Computed values

## MoCrBi4 (space group C2)
PBEsol results
volume: 25.3 Å³ per atom

## Sn4Si4C5Ge3 (space group Pm), -1.5% biaxial strain in the (100) plane
PET-OMat-S (machine-learned potential) results
volume: 17.0 Å³ per atom

## Pb3S2Se (space group I4/mmm, No. 139)
PBE results
volume: 28.0 Å³ per atom

## Sr3Ni2Sn4O14 (space group C2, No. 5)
PBE+U results
volume: 15.0 Å³ per atom

## ordered Sn0.75Si0.25C (space group P-43m, No. 215), -0.75% (001) biaxial strain
PBE results
volume: 14.6 Å³ per atom

## CaO2 (calcium peroxide) (space group I4/mmm, No. 139)
r2SCAN results
volume: 12.1 Å³ per atom

## germanium-II
r2SCAN results
volume: 18.6 Å³ per atom
observed: Ge (Fd-3m): volume 22.64 Å³/atom (298 K, diffraction)

## fcc cobalt
PBEsol results
volume: 10.4 Å³ per atom
observed: volume 11.13 Å³/atom (diffraction)

## LaSc (space group P4/mmm, No. 123), -2% (001) biaxial strain
optB88-vdW results
volume: 30.2 Å³ per atom

## NiFe (space group Pm-3m)
PBEsol results
volume: 11.1 Å³ per atom
observed: NiFe (P4/mmm): volume 11.49 Å³/atom (diffraction)

## Be4TiV (space group F-43m, No. 216), +1.6% (110) biaxial strain
PBEsol results
volume: 10.5 Å³ per atom

## YPtGa (space group P-62m, No. 189)
WC results
volume: 19.2 Å³ per atom

## RbBiO3 (space group Pm-3m, No. 221)
r2SCAN results
volume: 15.5 Å³ per atom

## Li8GeO6 (space group P63cm, No. 185), uniaxially strained by +4.5% along [1-100]
rigid-ion Morse (force field) results
volume: 9.7 Å³ per atom
observed: unstrained Li8GeO6 (P63cm): volume 9.37 Å³/atom (diffraction)

## Li3Mg (space group Fm-3m, No. 225)
MACE-MPA-0 (machine-learned potential) results
volume: 20.4 Å³ per atom

## ordered ScIn0.5Ga0.5Se3 (space group P-3m1, No. 164)
PBE results
volume: 26.7 Å³ per atom

## ordered CdSe0.5Te0.5 (space group P4/mmm, No. 123)
PET-OMat-S (machine-learned potential) results
volume: 26.4 Å³ per atom

## CsRbPtCl6 (space group F-43m, No. 216), pressurized to 4 GPa
PBEsol results
volume: 23.7 Å³ per atom

## MnZn3 (space group Pm-3m, No. 221)
BLYP results
remark: not the ground state
volume: 14.1 Å³ per atom
observed: volume 14.38 Å³/atom (diffraction)

## ordered AlSe0.75S0.25 (space group P3m1, No. 156), -1.5% (0001) biaxial strain
PET-OMAD-S+D3(BJ) (machine-learned potential) results
volume: 22.0 Å³ per atom

## PtSi (platinum silicide) (space group F-43m, No. 216), pressurized to 12 GPa
PBE results
volume: 18.7 Å³ per atom
observed: PtSi (Pnma) at ambient pressure: volume 14.79 Å³/atom (diffraction)

## FeSi-type ruthenium monosilicide
PBEsol results
volume: 12.9 Å³ per atom

## Ti2MnOs (space group Fm-3m, No. 225), pressurized to 3 GPa
SCAN results
volume: 13.6 Å³ per atom

## CaCuO2 (space group P4/mmm), +1.2% biaxial strain in the (001) plane
PW91 results
volume: 12.2 Å³ per atom

## ordered Ba0.5Sr0.5ZrO3 (space group P4/mmm, No. 123), pressurized to 2 GPa
PET-OMat-S (machine-learned potential) results
volume: 14.7 Å³ per atom

## YBaCuRuO5 (space group P4mm, No. 99), -0.8% (001) biaxial strain
PBEsol results
volume: 12.5 Å³ per atom

## ordered ZnSe0.5Te0.5 (space group P-4m2, No. 115), +0.5% (100) biaxial strain
PBEsol results
volume: 25.2 Å³ per atom

## ordered W0.125Mo0.875N (space group P3m1, No. 156), +0.5% (0001) biaxial strain
PBEsol results
volume: 9.9 Å³ per atom

## CaNiSi2O6 (space group C2/c), +2% uniaxial strain along [001]
rigid-ion Morse (force field) results
volume: 11.3 Å³ per atom
observed: unstrained CaNiSi2O6 (C2/c): volume 10.88 Å³/atom (diffraction)

## ordered HgSe0.5Te0.5 (space group P3m1, No. 156)
PBE results
volume: 33.9 Å³ per atom

## FeCoMnNi (space group Pmmm, No. 47)
WC results
remark: not the ground state
volume: 10.5 Å³ per atom

## CsCuCl3 (cesium copper trichloride) (space group Pm-3m, No. 221)
SCAN results
volume: 23.8 Å³ per atom
observed: CsCuCl3 (P6122): volume 26.94 Å³/atom (diffraction)